DFT (r2SCAN) predicts that triclinic ordered Na0.75Li0.25HSe (P1) has an average volume per atom of 23.2 Å³ per atom. rVV10 gives 1T-VSe2 (under uniaxial strain of +2% in the [0001] direction) a net magnetization of 0.25 μ_B/atom. WC gives rhombohedral SrSnO3 (R-3c) a calculated band gap Eg of 1.59 eV. In experiments on SrSnO3 (Pnma), the band gap is 3.88 eV (powder, optical absorption edge). DFT-PBEsol gives monoclinic RhNiAl2 (Cm) (remark: without LO-TO splitting) a highest-frequency Γ mode without LO–TO splitting of 380 1/cm. CHGNet 0.3.0 (machine-learned potential) predicts that orthorhombic La2Sc3P4As (Imm2) (+2.4% biaxial strain parallel to (010), zero out-of-plane strain) has a total energy per atom referenced to zero strain of 12.41 meV/atom and an average in-plane stress (tensile positive) of 3.293 GPa. hybrid DFT (HSE06) gives Ca3Ag2Ga (P4/mmm) an incompressibility of 36 GPa. DD-r²SCANH gives rhombohedral SnHfO3 (R3m) a calculated band gap Eg of 4.35 eV. DFT (r2SCAN) predicts that orthorhombic Ba3BrCl5 (Amm2) has a mean high-frequency relative permittivity of 3.120 and a static refractive index n(0) averaged over directions of 1.766.